r2SCAN+rVV10 with HSE06 band edges gives monolayer MgI2 stacked on monolayer WTeSe (remark: this method failed a lab check: barrier for holes) a hole barrier from WTeSe into MgI2 of 1.37 eV.
r2SCAN gives Hf2NiAl3 (R-3m) a maximum on-site magnetic moment of 0.39 μB, a saturation magnetization of 0.00 T, an absolute spin polarisation at the Fermi level of 0.00 % and an energy of the lowest non-ferromagnetic order relative to the ferromagnetic state of -12 meV per magnetic atom.
r2SCAN+rVV10 with HSE06 band edges predicts that the P-62m CaP(10-10)/Pnma CaZrO3(001) interface has a hole barrier from CaP into CaZrO3 of 3.87 eV and an electron barrier from CaZrO3 into CaP of -0.740 eV.
r2SCAN+rVV10 gives the Pm-3m BaMoO3(110)/P4/mbm Nb3Si2(100) interface, coincidence cell 3 a work of separation of 2.09 J m-2, a shortest interatomic distance across the interface of 1.75 Å and a contact potential difference (CPD) of 0.0126 eV.
r2SCAN+rVV10 predicts that P63/mmc Re(0001) on Pnma LaFeO3(110) (remark: this method failed a lab check: work of separation) has a work of separation of 1.59 J m-2.
r2SCAN+rVV10 gives the P2_1/c Sr2B2O5(001)/Pnma BaCu2S2(100) interface a work of separation of 1.14 J m-2, a shortest interatomic distance across the interface of 1.93 Å and an interface dipole barrier of -1.58 eV.
HSE06 with r2SCAN's spin-orbit shift gives monolayer MoSSe stacked on monolayer MoTe2 a computed bandgap of MoTe2 of 1.37 eV and a computed bandgap of MoSSe of 1.94 eV.
r2SCAN predicts that a Bi/Cd2SeTe(001) Schottky contact has a specific interface energy γ_i of 0.470 J m-2.
r2SCAN+rVV10 gives the R-3m NaYS2(0001)/P-3m1 La2O3(0001) interface a work of separation of 0.557 J m-2, a shortest interatomic distance across the interface of 2.49 Å and an interface dipole barrier of -1.47 eV.
r2SCAN predicts that the (111) Hf3SiO8 surface (P-43m) has a surface energy σ of 1.49 J m-2.
r2SCAN gives Mo2N (I4_1/amd) a formation energy from the elements of -0.32 eV atom⁻¹. In the lab, Mo2N (I41/amd) shows a formation enthalpy of -81.9 kJ/mol, or -0.283 eV per atom (at 298 K, by combustion calorimetry).
r2SCAN predicts that Sr3In2Ge (Cmcm) has an average volume per atom of 33.7 Å^3/atom.